Within r²SCAN, a neutral Cr monovacancy (V_Cr) in cubic CrCo7 (No. 225) (32-atom cell, Cr-rich) is found to have a formation enthalpy of 0.81 eV.
A Ge-on-Si substitution (Ge_Si) in tetragonal NbNiSi (No. 129) (1 in 8) was studied in GGA-PBEsol, where its N(E) within ~0.4 eV of EF equals 0.688 states/eV per atom.
A neutral Ru-on-Pt antisite (Ru_Pt) in tetragonal RuPt4Cu2Al (No. 123) (32-atom cell, from the pure elements) was studied in HSE (remark: doubtful: it includes the strain energy of another functional's geometry), where its formation enthalpy equals 0.83 eV.
EuHBr (P4/nmm) was studied in GGA-PBEsol, where its maximum site-projected spin moment equals 6.721 μB.
monoclinic Rb3Lu2ScPo6 (No. 12) was studied in r²SCAN, where its polycrystalline transverse sound velocity equals 1.574 km s⁻¹ and its Debye temperature from elastic constants equals 154.2 K.
Within MS-B86bl, the trigonal NiCu2 (0001) surface (No. 164) (18.4 Å film) is found to have an E_vac − EF of 4.77 eV.
tetragonal Ru2ZnO6 (No. 136) was studied in r²SCAN, where its unit-cell edge length a equals 4.537 angstrom, its c-axis lattice parameter equals 9.155 angstrom, its volumetric mass density equals 6.407 g/cm3, its mean nearest-neighbour (NN) spacing equals 1.919 angstrom and its minimum distance between any two atoms equals 1.890 angstrom.
Within GGA-PBEsol, an I-on-Se substitution (I_Se) in trigonal Sc2Se (No. 164) (1 in 9) is found to have a N(E) within ~0.4 eV of EF of 1.121 states/eV per atom.
Within r²SCAN, neutral interstitial Mn (Mn_i) in trigonal CsMnCrF6 (No. 149) (27-atom cell) is found to have a max. displacement of host atoms of 0.746 angstrom.
Neutral interstitial Pd (Pd_i) in rhombohedral SrPdF6 (No. 148) (32-atom cell, from the pure elements) was studied in r²SCAN, where its formation enthalpy equals 1.20 eV.
Within WC, the trigonal calcium nitride (10-11) surface (No. 164) (17.8 Å film) is found to have a conduction band minimum below the vacuum level of 1.46 eV.
rhombohedral AlMg2SbO6 (No. 146) was studied in GGA-PBEsol, where its volumetric mass density equals 4.829 g/cm3, its mean nearest-neighbour (NN) spacing equals 1.949 angstrom, its unit-cell edge length a equals 5.089 angstrom, its c-axis lattice parameter equals 13.49 angstrom and its mean bond length at the Mg site for 3-fold coordination equals 2.025 angstrom.
Within rMS-RPBEl, Ni3Sn (Pmmn) (remark: doubtful: it includes the strain energy of another functional's geometry) is found to have an E_f of -0.19 eV/atom. When Ni3Sn (P63/mmc) is measured, the formation enthalpy is -93.8 kJ/mol.
Within HSE, a Mo-on-Si substitution (Mo_Si) in C54 titanium disilicide (1 in 24) is found to have an energy of substitution of 1.85 eV.
Within HISS, the tetragonal La3Zn2 (101) surface (No. 139) (11.0 Å film) is found to have a theoretical Eg of 0.00 eV.
the tetragonal CaLaSe2 (001) surface (No. 141) (17.8 Å film) was studied in r²SCAN, where its mean nearest-neighbour (NN) spacing equals 2.947 angstrom, its height difference between the highest and lowest nuclei in the film equals 15.36 angstrom and its minimum distance between any two atoms equals 2.831 angstrom.
Within HSE, tetragonal aluminum selenide (No. 109) is found to have an E_f of -1.00 eV/atom. Measurements on Al2Se3 (Cc) find a formation enthalpy of -566.8 kJ/mol (powder, 298 K, tabulated standard enthalpy of formation).
Within MACE-MPA-0 (machine-learned potential), Cd3SnTe4 (Pm-3m) is found to have a volume per atom of 29.7 Å3/atom.
Fe substituting for Cd in chalcopyrite CdGeP2 (I-42d) (1 in 8) was studied in PBEsol+DMFT, where its maximum PM-phase persistent d-shell moment equals 3.770 μB and its highest instantaneous on-site magnetic moment of the d electrons equals 3.821 μB.
A sheet of MoSTe (Imm2) (1 layer) was studied in HSE06+BSE, where its EB of the lowest-lying direct exciton equals 0.456 eV and its photon energy of the first optically allowed exciton resonance equals 1.230 eV.
tetragonal SrCaMg8Ge6 (No. 139) was studied in vdW-DF3-opt1, where its N(E) within ~0.4 eV of EF equals 0.201 states/eV per atom.
the rhombohedral Na2TiTeO6 (11-20) surface (No. 148) (5.4 Å film) was studied in DFT-LDA (remark: doubtful: it includes the strain energy of another functional's geometry), where its specific surface energy equals 1.08 J/m².
Within r²SCAN, a P-on-B substitution (P_B) (6-fold site) in hexagonal Ru2B3 (No. 194) (1 in 24) is found to have a unit-cell edge length a of 2.938 angstrom, a c-axis lattice parameter of 12.78 angstrom, an average bond length at the dopant site (6 nearest neighbors) of 2.261 angstrom and a relative change in volume per atom of 2.185 %.
A neutral Zn-on-Ga antisite (Zn_Ga) in tetragonal YZnGa2 (No. 123) (32-atom cell, from the pure elements) was studied in r²SCAN, where its formation enthalpy equals 0.41 eV.
The (0001) surface of W3Te4 (R-3) (7.8 Å film) was studied in HSE, where its theoretical Eg equals 0.26 eV.
A (11-20)-oriented slab of Au2InSn (about 8 Å thick (on the ordered crystal's own axes), with Bi for the outermost In) was studied in GGA-PBEsol, where its E_vac − EF equals 4.17 eV.
Within TPSSh, orthorhombic Ga4SbAs3 (No. 38) (remark: doubtful: it includes the strain energy of another functional's geometry) is found to have a GaAs–GaSb mixing energy (P42/mnm endmembers as reference) of 24.82 meV per atom.
The (001) surface of K2CdGeSe4 (I-42m) (10.2 Å film) was studied in HSE, where its mean nearest-neighbour (NN) spacing equals 2.630 angstrom, its height difference between the highest and lowest nuclei in the film equals 9.588 angstrom and its minimum distance between any two atoms equals 2.331 angstrom.
Within GGA-PBEsol, the trigonal Ru4RhNi (11-20) surface (No. 156) (8.0 Å film) is found to have a N(E) within ~0.2 eV of EF of 1.521 states/eV per atom.
Within SevenNet-0 (machine-learned potential), tetragonal Mn2GeSe4 (No. 121) (remark: not the ground state) is found to have a bulk elastic modulus of 26 GPa.
Within HSE, a neutral Bi monovacancy (V_Bi) in tetragonal BaCuBiAs (No. 129) (32-atom cell, from the pure elements) (remark: doubtful: it includes the strain energy of another functional's geometry) is found to have a formation enthalpy of 0.64 eV.
the orthorhombic lithium peroxide (110) surface (No. 62) (7.9 Å film) was studied in DFT-LDA, where its conduction band minimum below the vacuum level equals 2.48 eV.